GW (G0W0@r2SCAN) predicts that zinc sulfide (P3m1, no. 156) (+1% (10-10) biaxial strain) has a calculated minimum direct band gap of 3.490 eV. In the lab, unstrained ZnS (β, F-43m) shows a band gap of 3.6 eV (0 K). r2SCAN meta-GGA predicts that the cesium rhodium fluoride Cs3RhF6 (C2/m, no. 12) (-1% [010] uniaxial strain) has a calculated minimum direct band gap of 2.761 eV. HSE06 hybrid DFT gives open-framework Si (Si24) (Cmcm) (+1.12% shear strain between [010] and [100]) a calculated minimum direct band gap of 1.121 eV, an E(ε) − E(0) of 0.460 meV atom⁻¹ and a τ_shear of 0.609 GPa. Experiment gives unstrained Si (Cmcm) a smallest direct gap of 1.39 eV (powder, optical absorption edge). HSE06 hybrid DFT predicts that the calcium magnesium titanium oxide CaMgTi4O10 (Amm2, no. 38) (under uniaxial strain of +1% in the [001] direction, other dimensions fixed) has a calculated minimum direct band gap of 4.700 eV and a harmonic mean of the directional hole effective masses of 2.072 m0. HSE06 hybrid DFT gives CaCu2SiTe4 (I-42m, no. 121) a calculated minimum direct band gap of 2.206 eV. HSE06+D3(BJ) predicts that C10H11NTe (P-1, no. 2) has a calculated minimum direct band gap of 3.802 eV and a harmonic mean of the directional hole effective masses of 3.195 m0. HISS gives CH3F2NOS (P-1) (+2% biaxial strain in the (100) plane) a calculated minimum direct band gap of 7.950 eV. HSE06@PBE gives Ga7InSSe7 (P3m1, no. 156) ((0001)-plane biaxial strain: +3%, cell clamped out of plane) a calculated minimum direct band gap of 1.003 eV.